Calculated properties

HSE06 hybrid DFT predicts that Cu₃SbTe₄ (space group Fmm2, #42) (chemically ordered, I4̄) has a calculated bandgap of 0.00 eV.
EAM (force field) gives Co₃Ag₄Cu (space group P2/m, #10) (under biaxial strain of +1% in the (001) plane) an energy difference ΔE with respect to the unstrained lattice of 2.121 meV per atom and an average of the two in-plane principal stresses (tension taken as positive) of 2.299 GPa.
PBEsol+DMFT gives V3SiO (space group Cmcm) a largest persistent d-electron local moment in the paramagnet of 0.294 μB, a largest instantaneous d-electron local moment of 1.887 μB and a quasiparticle mass renormalization of 1.412.
PET-OMat-S (machine-learned potential) predicts that Hf₂Ti₆SiGe₃ (space group C2, #5) has a formation energy per atom of -0.59 eV atom⁻¹.
MACE-MPA-0+D3(BJ) (machine-learned potential) gives CdAl₂SnO₆ (space group P3̄m1, #164) an elastic constant C44 of 65.50 GPa and a ν (Hill average) of 0.315.
r2SCAN meta-GGA predicts that CsCl-type VRu has a unit-cell edge length a of 2.986 angstrom, a density ρ of 9.481 g/cc and a mean nearest-neighbor separation of 2.586 angstrom. As measured, it has a = 3 Å (diffraction).
HSE06+D3 predicts that C12H10Cl2HgN2O4 (space group P-1) (at 2 GPa) has a V/N of 10.2 Å3/atom. When C12H10Cl2HgN2O4 (P-1) at ambient pressure is measured, the volume is 11.63 Å³/atom (298 K, diffraction).
r2SCAN+SOC gives BaSrZn₆In (space group P3̄m1, #164) (P3̄m1 configuration, 100% heteroatomic pairs) a density of states N(E) averaged over approximately EF ± 0.4 eV of 0.453 states/eV per atom.
DFT (PBEsol) predicts that Pd₂TeSeS₂ (space group P1, #1) (under biaxial strain of -1% in the (001) plane) has an energy difference ΔE with respect to the unstrained lattice of 2.054 meV per atom and an average of the two in-plane principal stresses (tension taken as positive) of -1.594 GPa.
r2SCAN meta-GGA gives Na2TiWN4 (space group I-4) an elastic constant C33 of 96.90 GPa, an elastic constant C44 of 48.67 GPa, a ν (Hill average) of 0.282, an aggregate compressional wave velocity VP of 5.167 km s⁻¹, a vt (polycrystal) of 2.846 km s⁻¹ and a θD^el of 385.2 K.
r2SCAN meta-GGA predicts that Ta3W2 (space group I4/mmm) has a compression modulus of 242 GPa. Measurements on Ta0.6W0.4 (alloy, Im-3m) find a bulk modulus of 237.9 GPa (298 K, ultrasonic pulse superposition).
MACE-MPA-0 (machine-learned potential) predicts that LaCoAs2 (space group P4/nmm) has a formation energy per atom of -0.89 eV atom⁻¹.
r2SCAN+D3(BJ) gives C₆H₈N₂O₂ (space group P2₁/c, #14) (pressure: 4 GPa) a unit-cell edge length a of 3.606 angstrom, a b lattice parameter of 8.591 angstrom, a unit cell dimension c of 8.493 angstrom, a density ρ of 1.793 g/cc, a mean nearest-neighbor separation of 1.159 angstrom and a min. N–1NN distance of 1.285 angstrom. In experiments on C6H8N2O2 (P21/c), a = 3.997, b = 8.918, c = 8.925 Å (single crystal, 173 K, single-crystal X-ray diffraction, on the paper's own axes).
MACE-MPA-0 (machine-learned potential) predicts that AgFeP (space group P4/nmm, #129) (pressure: 1.5 GPa) has a V/N of 13.9 Å3/atom.
PBEsol+DMFT gives Hf₂MnSe₄ (space group C2/m, #12) (in the unit cell of Hf₂MnS₄) a calculated bandgap of 0.00 eV.
DFT-LDA gives C6H4S4 (space group P-1) (at 1 GPa) (remark: doubtful) an electron band mass of 3.16 m0.